Cu2ZnGeTe4 in I-42m, +1% biaxial strain in the (100) plane
functional: r2SCAN
lattice constant c: 12.11 Å
crystallographic density Dx: 5.867 g/cc
mean nearest-neighbour (NN) spacing: 2.587 Å
shortest Te nearest-neighbour distance: 2.562 Å
longest Te–X distance (X = first-shell neighbor): 2.674 Å
strain along the (100) plane normal: -1.099 %
lab value: unstrained Cu2ZnGeTe4 (stannite, I-42m): density 6.067 g/cm³ (300 K, X-ray); unstrained Cu2ZnGeTe4 (I-42m): a = 5.999, c = 11.918 Å (powder X-ray diffraction)

tetragonal lanthanum vanadate, +2% biaxial strain in the (100) plane
functional: r2SCAN
lattice constant c: 6.680 Å
crystallographic density Dx: 4.495 g/cc
mean nearest-neighbour (NN) spacing: 1.843 Å
shortest La nearest-neighbour distance: 2.443 Å
longest La–X distance (X = first-shell neighbor): 2.609 Å
strain along the (100) plane normal: -1.149 %
lab value: unstrained LaVO4 (I41/amd): a = 7.457, c = 6.548 Å (powder)

Cu3In2AlO6 in P-3m1, +1% biaxial strain in the (10-10) plane
functional: PBEsol
lattice constant c: 17.51 Å
crystallographic density Dx: 5.999 g/cc
mean nearest-neighbour (NN) spacing: 1.910 Å
shortest O nearest-neighbour distance: 1.846 Å
longest O–X distance (X = first-shell neighbor): 2.039 Å
strain along the (10-10) plane normal: -1.044 %

Rh3Si2 in P-3m1, +3% biaxial strain in the (10-10) plane
functional: PBEsol
lattice constant c: 5.223 Å
crystallographic density Dx: 8.489 g/cc
mean nearest-neighbour (NN) spacing: 2.361 Å
shortest Rh nearest-neighbour distance: 2.337 Å
longest Rh–X distance (X = first-shell neighbor): 2.921 Å
strain along the (10-10) plane normal: -2.641 %